Computed values

Calculations on a neutral germanium-on-silicon antisite defect in GeSiC$_3$ (space group No. 8) (50-atom simulation cell) with HSE06 yield an average DOS within approximately ±0.4 eV of the Fermi level of 0.059 states/eV per atom. Calculations on Li substituting for Cu in CuAu-ordered CuInS2 (space group P-4m2) (1 in 8) with HSE06 yield a calculated largest energy gap near the Fermi level of 1.259 eV and a calculated HOMO-LUMO gap of 1.259 eV. When undoped CuInS2 (chalcopyrite, I-42d) is measured, the band gap is 1.53 eV (single crystal, 300 K, spectroscopic ellipsometry).